First-principles data

Task: estimate the MACE-MPA-0 (machine-learned potential) result for Ga$_2$InScO$_6$ in #146.
Answer: shear modulus (Hill average) 70.41 GPa, Young's modulus (Hill average) 184.1 GPa, elastic constant C11 291.7 GPa, elastic constant C12 142.6 GPa, elastic constant C13 92.34 GPa and elastic constant C33 223.9 GPa

Q: What does DFT-LDA give for the (110) surface of TiCo in Pm-3m (10.4 Å film) (remark: doubtful: it includes the strain energy of another functional's geometry)?
A: The surface energy is 2.23 J/m².

Q: What does r2SCAN meta-GGA give for the $\mathrm{V_{Yb}}$ (q = 0) defect in YbC$_6$ in #194 (56 atoms/cell)?
A: The density of states within about 0.4 eV of the Fermi level is 0.292 states/eV per atom.

Task: estimate the DFT (PBEsol) result for the SnPbS$_2$ (010) surface in #38 (8.2-Å-thick slab) (remark: doubtful).
Answer: computed smallest direct gap 1.144 eV

Task: estimate the r2SCAN meta-GGA result for the $\mathrm{V_{Nb}}$ (q = 0) defect (next to 2 Nb, 8 Si and 2 Ti) in Ti$_5$Nb$_3$Si$_8$ in #65 (32 atoms/cell).
Answer: mean outward shift of the defect site's first shell of neighbours -0.117 Å and largest shift of a host atom 0.317 Å

Q: What does DFT (PBEsol) give for FeNi in #166?
A: The volume is 10.8 Å³ per atom.
As measured, FeNi (P4/mmm) has a volume of 11.49 Å³/atom (diffraction).

Q: What does DFT (PBEsol) give for ordered Mg$_{2.5}$Zn$_{2.5}$Ag in #6?
A: The density of states within about 0.4 eV of the Fermi level is 0.317 states/eV per atom.

Q: What does PBE+D3(BJ) give for the InB$_3$P$_2$Sb$_2$ (11-20) surface in #160 (9.3-Å-thick slab) (remark: doubtful: it includes the strain energy of another functional's geometry)?
A: The surface energy is 0.87 J/m².

Q: What does PBE+D3(BJ) give for CdMg$_2$Cl$_6$ in #162 (remark: doubtful)?
A: The hole mass (harmonic mean over directions) is 1.775 m_e.

Q: What does PET-OMat-S (machine-learned potential) give for the ordered Sn$_{0.25}$Ge$_{0.75}$ (001) surface in #12 (7.2 Å thick hydrogen-passivated film)?
A: The surface energy relative to the bulk and H2 molecules is 0.533 J/m².

Q: What does DFT (PBE) give for the $\mathrm{V_{Mo}}$ (q = 0) defect in molybdenum phosphide (MoP) in #156 (phosphorus-rich, 36 atoms/cell)?
A: The formation energy is 0.82 eV.

Task: estimate the r2SCAN+D3(BJ) result for SiSSe in P3m1.
Answer: mean electron effective mass 0.35 electron masses

Q: What does DFT (PBEsol) give for the $\mathrm{Mn_{Cd}}$ defect in cadmium telluride (CdTe) (substitution level 1/16)?
A: The substitution energy is 0.89 eV.

Q: What does PET-OMat-S (machine-learned potential) give for Sr2Zr2Ir4Ga in C2/m?
A: The shear modulus (Hill average) is 24.87 GPa and the Young's modulus (Hill average) is 69.12 GPa.

Q: What does r2SCAN meta-GGA give for the PdNiGe$_2$ (100) surface in #31 (3.5-Å-thick slab)?
A: The work function is 4.97 eV.

Q: What does HSE06@PBE give for the (11-20) surface of TlYS2 in R-3m (7.9 Å film)?
A: The ionization potential is 5.21 eV.

Q: What does PBE+D3(BJ) give for the $\mathrm{Te_{S}}$ (q = 0) defect in ordered GaTe$_{0.75}$S$_{0.25}$ in #156 (32-atom simulation cell, -2% equibiaxial strain parallel to (0001))?
A: The computed widest gap near the Fermi level is 0.353 eV and the computed gap between filled and empty levels is 0.353 eV.

Q: What does r2SCAN meta-GGA give for BiMg$_3$Li$_4$ in #229?
A: The bulk modulus is 29 GPa.

Task: estimate the HSE06 hybrid DFT result for the 2H-gallium antimonide (11-20) surface (8.6-Å-thick slab).
Answer: ionization potential 5.14 eV
In the lab, GaSb (F-43m) shows an ionisation energy of 4.91 eV.

Q: What does DFT (PBE) give for a (110)-oriented film of WGeSi (~14 Å thick, outermost Ge replaced by Sn)?
A: The work function is 4.44 eV.

Q: What does WC give for Zn$_2$CdMgO$_4$ in #121?
A: The mean electron effective mass is 0.17 electron masses.

Task: estimate the DFT (PBEsol) result for the NiPdSi$_2$ (010) surface in #11 (10.2-Å-thick slab).
Answer: work function 4.83 eV

Task: estimate the DFT-LDA result for the (001) face of lithium fluoride (LiF) (9.8-Å-thick slab).
Answer: mean distance to the nearest neighbour 1.937 Å, distance between the film's outermost nuclei 7.847 Å and shortest distance between two atoms 1.916 Å

Q: What does DFT (PBE) give for the (010) surface of Ag2S in Cmcm (7.4 Å film)?
A: The ionization potential is 5.64 eV.